First-principles data

Compound & Space group & Case & Functional & Result & measured \\
\hline
Tl & Im3̄m & - & DFT (LDA) & D(E) averaged from about 0.2 eV below to about 0.2 eV above E_F 0.423 states/eV per atom; average v_F 13.45 10⁵ m/s; Voigt–Reuss–Hill shear modulus 7.76 GPa; Young's modulus E in the Hill approximation 21.98 GPa; stiffness matrix element C11 48.41 GPa; stiffness matrix element C12 41.71 GPa & C11 43 GPa (at 523 K, by inelastic neutron scattering), C12 39 GPa (at 523 K, by inelastic neutron scattering); Tl (P63/mmc): Young's modulus 7.9 GPa (293 K, low reliability); Tl (hexagonal, P63/mmc): shear modulus 2.8 GPa \\
WPd2Pt & I4/mmm & +4.5% biaxial strain in the (001) plane & DFT (r2SCAN) & computed energy band gap 0.00 eV & - \\
chalcopyrite CuBSe2 & I-42d & - & TASK & computed minimum direct energy gap 2.110 eV & - \\
rhombohedral perovskite BiAlO₃ & - & +2.4% uniaxial strain along [11-20] & MGGAC & computed minimum direct energy gap 3.430 eV & - \\